Simulation summary

Within r²SCAN, BaCaZn₂ intermetallic in Pmmn, No. 59 is found to have a volume of 32.5 Å³ per atom. the cobalt uranium oxide Co₄U₂O₉ in P3c1, No. 158 was studied in r²SCAN+U, where its volume equals 12.2 Å³ per atom. Within r²SCAN, the sodium scandium sulfide NaScS₂ in Fd3̄m, No. 227 is found to have a volume of 19.9 Å³ per atom. Within GGA-PBE, the barium osmium oxide BaOsO₃ in R3̄m, No. 166 is found to have a volume of 14.3 Å³ per atom. the chromium tungsten molybdenum oxide Cr₂WMoO₈ in P2, No. 3 was studied in r²SCAN, where its volume equals 10.5 Å³ per atom. Within r²SCAN+rVV10, the sodium iron antimonide NaFeSb in P4/nmm, No. 129 is found to have a volume of 22.3 Å³ per atom. Within r²SCAN, Cu2GeSe3 in Cc (no spin) is found to have a volume of 21.6 Å³ per atom. In experiments on Cu2GeSe3 (Cc), the volume is 21.48 Å³/atom (293 K, diffraction). Within HSE, Li₃SbSe₄ in P4̄3m, No. 215 is found to have a volume of 32.5 Å³ per atom. Within GGA-PBE, O₂Sm₂Te in I4/mmm, No. 139 is found to have a volume of 20.7 Å³ per atom. In the lab, it shows a volume of 20.23 Å³/atom (diffraction). Within r²SCAN, NaNbO3 in P63/m is found to have a volume of 13.4 Å³ per atom. As measured, NaNbO3 (Pbcm) has a volume of 11.88 Å³/atom (diffraction). Within r²SCAN, the lithium silver titanium oxide LiAg₃Ti₂O₆ in C2/m, No. 12 is found to have a volume of 12.2 Å³ per atom. FeH₃O₃ in Cc, No. 9 was studied in r²SCAN+rVV10, where its volume equals 7.4 Å³ per atom. HoIr in Pm-3m was studied in GGA-PBE, where its volume equals 19.8 Å³ per atom. Experimentally, it has a volume of 19.36 Å³/atom (diffraction). the calcium yttrium aluminum silicide CaY₂Al₃Si₃ in P6̄2m, No. 189 was studied in r²SCAN, where its volume equals 20.7 Å³ per atom. Within r²SCAN, the cesium palladium phosphide Cs₂PdP₂ in Cmcm, No. 63 is found to have a volume of 32.2 Å³ per atom. Within GGA-PBE, the yttrium nickel telluride YNiTe in P4/nmm, No. 129 is found to have a volume of 20.7 Å³ per atom.